At the PET-OMat-S (machine-learned potential) level, MgZn4Se3Te2 (space group R3m) (-1% biaxial strain in the (0001) plane) shows an E_strain of 1.594 meV/atom and a mean in-plane normal stress in the tension-positive convention of -0.964 GPa.

At the DFT (PBEsol) level, Cs2KInBr2Cl2 (space group P2/m) shows an average electronic part of the relative permittivity of 3.090 and a long-wavelength index of refraction (isotropic average) of 1.758.

At the PET-OMAD-S (machine-learned potential) level, InGaAlAs3 (space group Cm) (remark: without LO-TO splitting) shows a highest optical phonon frequency at Γ of 340 cm⁻¹.

At the WC level, FeB-type hafnium monosilicide (space group Pnma) shows a density of states within about 0.2 eV of the Fermi energy of 0.229 states/eV per atom.

At the vdW-DF-C09 level, Pd2Ni (space group I4/mmm) (+1% uniaxial strain along [001]) shows a net spin moment of 0.48 μB/atom.

At the r2SCAN meta-GGA level, Y3HfAl8 (space group P3m1) shows a theoretical density of 4.717 g cm⁻³, an average nearest-neighbour interatomic distance of 2.853 angstrom, a cell length a of 5.430 angstrom, a cell parameter along the c axis of 9.113 angstrom and an average nearest-neighbor distance at the 16-coordinate Y site of 3.256 angstrom.

At the WC level, KNa2P (space group Pmmn) (+1.5% biaxial strain in the (001) plane) shows a min. optical phonon freq. at Γ (imag. as negative) of 36.17 cm⁻¹.

According to r2SCAN meta-GGA, wolframite InTaO4 (space group P2/c) (-1% biaxial strain in the (001) plane) has a min. optical phonon freq. at Γ (imag. as negative) of 109.4 cm⁻¹.

According to HSE06 hybrid DFT, V6CuPd (space group Pm-3) has a calculated electronic band gap of 0.00 eV.

According to HSE06+BSE, K2HgSiSe4 (space group I-42m) (-1.2% uniaxial strain along [001]) has a binding energy of the lowest zero-momentum exciton of 0.493 eV and a lowest bright exciton energy of 2.439 eV.

At the AM05 level, ZrNbAs (space group I4/mmm) (+1.6% biaxial strain in the (001) plane, other dimensions held) shows a density of states within about 0.2 eV of the Fermi energy of 0.548 states/eV per atom.

At the r2SCAN+rVV10 level, CuAsS (space group Pmn2_1) shows a volume per atom of 17.0 Å³/atom. Experiment gives CuAsS (Pnma) a volume of 19.35 Å³/atom (298 K, diffraction).

At the HSE06 hybrid DFT level, CdZn2SeS2 (space group Cc) shows a volume per atom of 22.7 Å³/atom.

At the r2SCAN meta-GGA level, MgHgZn2Se4 (space group I-42m) shows an electron effective mass m* of 0.13 m₀.

According to HSE06 hybrid DFT, TiV2Cr (space group P4/mmm) has a ΔHf of 0.27 eV/atom.

At the r2SCAN meta-GGA level, TaPdGe (space group P-6m2) shows a volume per atom of 15.7 Å³/atom.